crystal; symmetry; system; theory; calculated smallest direct gap [eV]; observed
wurtzite magnesium sulphide; -; -; HSE06@PBE; 4.480; -
SrMg2Bi2; P-3m1; -; DFT-HSE06; 1.117; -
MgAgAs-type LuNiSb; -; -; DFT (LDA); 1.320; -
2H-tin(IV) sulfide; -; biaxial ε_∥ = -1%, (0001) plane; DFT-HSE06; 2.672; unstrained SnS2 (P-3m1): smallest direct gap = 2.88 eV (optical measurement)
4H-zinc(II) sulfide; P63mc; -; GLLB-SC; 3.786; band gap = 3.85 eV (4H)
alpha-AlF3; R-3c; -; GW (G₀W₀@PBE); 12.54; band gap = 11.0 eV (approximate value)
β-sodium azide; -; +3% strain applied along the [0001] axis; DFT-r2SCAN; 4.732; -
tetragonal PbTiO3; P4mm; -; GW (G₀W₀@PBE); 4.011; -
α-lithium metaaluminate; R-3m; -; DFT (LDA); 6.943; -
SrGaGeH; P3m1; -; HSE06@PBE; 1.206; -
RbLuS2; R-3m; -; DFT-PBE; 3.104; -
rocksalt strontium monoselenide; Fm-3m; -; DFT-HSE06; 3.859; smallest direct gap = 4.47 eV (NaCl structure, 2 K, at X)
ordered CdS0.5Se0.5; P-4m2; -; rev-vdW-DF2; 0.580; -
boron monoarsenide (BAs); F-43m; in the BP lattice; HSE06@PBE; 4.354; unstrained BAs (F-43m): smallest direct gap = 4.12 eV (298 K, ellipsometry)
K2PdC2; P-3m1; -; DFT (LDA); 1.410; smallest direct gap = 2.55 eV (powder, diffuse reflectance)
scheelite-type SrMoO4; I41/a; -; HSE06@PBE; 5.573; -
delafossite copper(I) aluminate; R-3m; biaxial ε_∥ = +0.5%, (0001) plane; PBEsol+D3; 2.612; -
Ga2AlN3; I-4m2; -; HSE06@PBE; 3.774; Ga2AlN3 (alloy, P63mc): band gap = 4.09 eV (film, photoluminescence peak)
zincblende gallium(III) arsenide; F-43m; -; DFT-r2SCAN; 0.960; band gap = 1.4 eV (cubic, 298 K)
CuAu-ordered Ga0.5Al0.5N; -; biaxial ε_∥ = +0.5%, (001) plane; GW (G₀W₀@PBE); 4.275; -
GaAl2N3; P3m1; biaxial ε_∥ = -1%, (0001) plane; DFT-HSE06; 4.385; GaAl2N3 (alloy, P63mc): band gap = 4.87 eV (film, optical transmittance and reflectance)
cubic boron nitride; -; biaxial ε_∥ = -3%, (001) plane; HSE06@PBE; 10.60; BN (hexagonal (h-BN), P63/mmc): smallest direct gap = 6.4 eV (film, 300 K, photocurrent spectroscopy)
TlYS2; R-3m; in the KYS2 lattice; HSE06@PBE; 3.037; -
6H-carborundum; -; -; GW (G₀W₀@PBE); 4.096; SiC (cubic, F-43m): smallest direct gap = 6.0 eV (300 K)